r2SCAN0 run on NaHoF4 [I41/a] finished: volume = 12.6 A^3/atom
r2SCAN+rVV10 run on Cs2HgGe [Cmcm] finished: volume = 39.7 A^3/atom
r2SCAN run on Ag2BeSnS4 [I-42m] finished: volume = 21.1 A^3/atom
r2SCAN+U run on MnTiSiO5 [P-1] finished: volume = 11.5 A^3/atom
r2SCAN+rVV10 run on AgSn2As3 [Cc] finished: volume = 27.4 A^3/atom
r2SCAN+rVV10 run on Zr3Te2Cl6 [P-3m1], spin-paired calculation finished: volume = 27.8 A^3/atom
PBEsol run on Ti4Nb2GaAlH2 [I4/mmm] finished: volume = 13.3 A^3/atom
r2SCAN+D3 run on InZrSe2S [P-3m1] finished: volume = 25.9 A^3/atom
r2SCAN run on IrPS [Pmn21] finished: volume = 15.6 A^3/atom
r2SCAN+rVV10 run on NaMgBr3 [R-3] finished: volume = 26.8 A^3/atom
r2SCAN+rVV10 run on ordered Hg0.375Zn0.625Se [P-4] finished: volume = 24.7 A^3/atom
HSE06 run on BaTh2O5 [P21/c], spin-paired calculation finished: volume = 15.6 A^3/atom
r2SCAN run on Ba3GeO [Pnma] finished: volume = 31.0 A^3/atom
r2SCAN run on erbium(III) chloride [C2/m] finished: volume = 29.3 A^3/atom
r2SCAN run on Fe7Ga5Al19 [R-3] finished: volume = 14.0 A^3/atom
r2SCAN run on OsRh3Be16Al4 [P3m1] finished: volume = 9.5 A^3/atom
r2SCAN run on CaTi3N4 [R-3m] finished: volume = 10.4 A^3/atom
r2SCAN run on AuGaO2 [R-3m] finished: volume = 12.0 A^3/atom
r2SCAN run on Y3AlC3 [Pnma] finished: volume = 15.7 A^3/atom
r2SCAN run on Sc2RuSi [Fm-3m] finished: volume = 16.8 A^3/atom
r2SCAN+D4 run on NbSI3 [C2] finished: volume = 36.7 A^3/atom
r2SCAN run on Li3CaB6C6 [P-31m] finished: volume = 9.5 A^3/atom
r2SCAN run on V4CrRu [Cmmm] finished: volume = 12.8 A^3/atom
HSE06+D3 run on BaCdZnAs2 [P4/nmm] finished: volume = 23.3 A^3/atom
r2SCAN run on MgZrH4 [P4/mmm] finished: volume = 8.8 A^3/atom
r2SCAN+rVV10 run on Rb2CaSnTe4 [I-42m] finished: volume = 37.3 A^3/atom
r2SCAN run on Sc2TiO5 [Cmcm] finished: volume = 12.5 A^3/atom
r2SCAN run on Fe4Co4GaAl4Si3 [P-43m] finished: volume = 10.8 A^3/atom
HSE06 run on TaBO4 [I41/a] finished: volume = 8.1 A^3/atom; vs experiment: TaBO4 (I41/amd): volume = 8.82 Å³/atom (diffraction)
r2SCAN run on chalcopyrite In0.5Ga0.5Sb finished: volume = 31.9 A^3/atom
r2SCAN run on Ba3Y4O9 [R32] finished: volume = 17.1 A^3/atom
r2SCAN run on Sc6TeO12 [R-3] finished: volume = 11.3 A^3/atom